{"formula": "ordered HfTa0.5Nb0.5N2", "sg": "Pmm2", "xc": "optB88-vdW", "density of electronic states g(E) within roughly 0.2 eV on either side of the Fermi level [states/eV per atom]": 0.298}
{"formula": "FePS3", "sg": "C2/m", "case": "+2.25% biaxial strain in the (001) plane", "measured": "unstrained FePS3 (monoclinic layered, C2/m): ordered moment 4.52 μB (single crystal, for Fe, 2 K, single-crystal neutron diffraction)", "xc": "rVV10", "maximum spin magnetic moment on a single atom [μ_B]": 3.363, "E(ε) − E(0) [meV atom⁻¹]": 8.556, "mean in-plane stress σ∥ (positive = tensile) [GPa]": 2.988}